Calculated properties

At the DFT (PBEsol) level, zinc blende gallium mononitride (space group F-43m) shows an incompressibility of 185 GPa. Experiment gives GaN (wurtzite, P63mc) a bulk modulus of 195 GPa.

At the DFT (PBEsol) level, ordered Ga<sub>0.5</sub>Al<sub>0.5</sub>P (space group P3m1) (remark: without LO-TO splitting) shows a top zone-centre optical mode of 436 cm⁻¹.

At the PET-OMAD-S (machine-learned potential) level, SiGa (space group P6<sub>3</sub>/mmc) shows an E<sub>f</sub> of 0.28 eV per atom.

According to rev-vdW-DF2, arsenous iodide (space group R-3) has a mean atomic volume of 36.8 A^3/atom. Experimentally, AsI3 (R-3) has a volume of 40.19 Å³/atom (diffraction).

At the PET-OMAD-S (machine-learned potential) level, La2CdPb (space group Amm2) (remark: without LO-TO splitting) shows a top zone-centre optical mode of 130 cm⁻¹.

According to DFT (PBEsol), magnetite (triiron tetraoxide) (space group Fd-3m) (biaxial ε<sub>∥</sub> = +1.6%, (001) plane) (remark: doubtful: the average over energy may be far from the value at the Fermi level itself, and can even change the other way) has a spin polarization near E<sub>F</sub> of -74.39 %.

According to rev-vdW-DF2, SnMgSeTe (space group P-6m2) has a mean atomic volume of 35.7 A^3/atom.

At the HSE03 level, a sheet of ZrSSe shows a theoretical E<sub>g</sub>^dir of 1.433 eV.

According to AM05, ordered Mg<sub>1.5</sub>Zn<sub>0.5</sub>SnO<sub>4</sub> (space group R-3m) has a theoretical E<sub>gap</sub> of 1.19 eV.

According to DFT (r2SCAN), β-beryllium monoxide has a lowest ω<sub>opt</sub>(Γ) (< 0 if imaginary) of 188.2 cm⁻¹ and a relative permittivity ε<sub>r</sub> (electronic contribution, averaged over directions) of 2.878. Experiment gives BeO (wurtzite, P63mc) an electronic permittivity of 2.95.

At the DFT (PBEsol) level, ZrS2 (space group P21/c) (+1.6% biaxial strain in the (010) plane, other dimensions held) shows a hole effective mass (harmonic mean over directions) of 0.474 m0, a strain energy of 3.703 meV per atom and a ⟨σ<sub>∥</sub>⟩ (tension positive) of 2.224 GPa.

At the PET-OMAD-S (machine-learned potential) level, ordered Sn<sub>0.125</sub>Ge<sub>0.75</sub>Si<sub>0.125</sub> (space group Cm) (biaxial ε<sub>∥</sub> = +3%, (001) plane) shows a strain energy of 14.43 meV per atom and a ⟨σ<sub>∥</sub>⟩ (tension positive) of 3.087 GPa.

According to DFT-LDA, Ga2NP (space group R3m) has an average DOS within approximately ±0.2 eV of the Fermi level of 0.081 states/eV per atom.

At the TPSS level, nickeline (nickel monoarsenide) (space group P6<sub>3</sub>/mmc) shows an average DOS within approximately ±0.2 eV of the Fermi level of 0.543 states/eV per atom and a ⟨v<sub>F</sub>⟩ of 5.944 10⁵ m/s.

According to PET-OMAD-S (machine-learned potential), BaPbTiSnO6 (space group F-43m) (-1.2% uniaxial strain along [001]) has a strain energy of 1.400 meV per atom and a σ (uniaxial, tension positive) of -2.910 GPa.

According to PET-OMat-S (machine-learned potential), GaCu<sub>2</sub>Ag (space group F-43m) (remark: without LO-TO splitting) has a top zone-centre optical mode of 178 cm⁻¹.

At the DFT (PBEsol) level, β-Li3N (space group P63/mmc) shows a mean atomic volume of 8.4 A^3/atom. Measurements on Li3N (P6/mmm) find a volume of 11.36 Å³/atom (diffraction).

According to DFT (PBEsol), InZr<sub>2</sub>C MAX phase (biaxial ε<sub>∥</sub> = +1.5%, (0001) plane) has an average DOS within approximately ±0.2 eV of the Fermi level of 0.289 states/eV per atom, a strain energy of 6.617 meV per atom and a ⟨σ<sub>∥</sub>⟩ (tension positive) of 4.275 GPa.

According to AM05, CuCrAs (space group P-62m) (remark: not the ground state) has an average DOS within approximately ±0.2 eV of the Fermi level of 0.501 states/eV per atom, a spin polarization near E<sub>F</sub> of 34.70 % and a largest on-site spin moment of 3.503 μ_B.

According to DFT (PBEsol), ordered Ti<sub>0.8</sub>Zr<sub>0.2</sub>N (space group R-3m) has a mean atomic volume of 9.8 A^3/atom.

At the SevenNet-0 (machine-learned potential) level, ordered HgSe<sub>0.5</sub>Te<sub>0.5</sub> (space group Pmc2<sub>1</sub>) shows a mean atomic volume of 34.0 A^3/atom.

At the WC level, AgCo (space group P-6m2) (-3% strain along [11-20], no Poisson relaxation) shows a net magnetic moment μ of 0.88 μ_B/atom.

According to DFT (PBEsol), 18R-zinc monosulfide (+0.5% [0001] uniaxial strain) has a lattice parameter a of 3.783 angstrom, a lattice parameter c of 56.04 angstrom, a ρ of 4.194 g/cm3, a nearest-neighbor distance averaged over all atoms of 2.321 angstrom, a min. Zn–1NN distance of 2.321 angstrom and a maximum distance from Zn to its first-shell neighbors of 2.329 angstrom. Measurements on unstrained ZnS (15R, R3m) find a = 3.82, c = 46.8 Å (hexagonal axes). Measurements on unstrained ZnS (wurtzite, P63mc) find a density of 4.09 g/cm³ (natural mineral).

At the DFT (r2SCAN) level, a freestanding sheet of In<sub>3</sub>Se<sub>2</sub>S shows an electron affinity of 4.45 eV.

According to DFT (PBEsol), Zn<sub>4</sub>SnS<sub>5</sub> (space group I-4m2) has a theoretical E<sub>gap</sub> of 0.92 eV.

According to PBE0@PBE, Sn<sub>3</sub>ZrSe<sub>8</sub> (space group P-3m1) (biaxial ε<sub>∥</sub> = +1.5%, (0001) plane) has a theoretical E<sub>gap</sub> of 1.37 eV.

At the MS2 level, WZrC (space group P3m1) (biaxial ε<sub>∥</sub> = -0.75%, (11-20) plane) shows an average DOS within approximately ±0.2 eV of the Fermi level of 0.454 states/eV per atom and a ⟨v<sub>F</sub>⟩ of 2.160 10⁵ m/s.

According to DFT (PBEsol), ordered SrZr<sub>0.5</sub>Ti<sub>0.5</sub>O<sub>3</sub> (space group Amm2) (remark: doubtful) has a hole effective mass (harmonic mean over directions) of 1.387 m0.

According to GW (G₀W₀@LDA), ordered Hf<sub>0.5</sub>Zr<sub>0.5</sub>O<sub>2</sub> (space group P-4m2) (biaxial ε<sub>∥</sub> = +1.6%, (001) plane) has a theoretical E<sub>g</sub>^dir of 5.819 eV.

At the DFT-LDA level, B1 lutetium(III) nitride shows a mean atomic volume of 12.6 A^3/atom. In experiments on it, the volume is 13.53 Å³/atom (diffraction).

According to revPBE, BiLi<sub>2</sub>AsO<sub>6</sub> (space group P4/m) (pressurized to 6 GPa) (remark: doubtful) has an average DOS within approximately ±0.2 eV of the Fermi level of 0.086 states/eV per atom.

According to PET-OMat-S (machine-learned potential), half-Heusler PtMnSb (remark: without LO-TO splitting) has a top zone-centre optical mode of 171 cm⁻¹.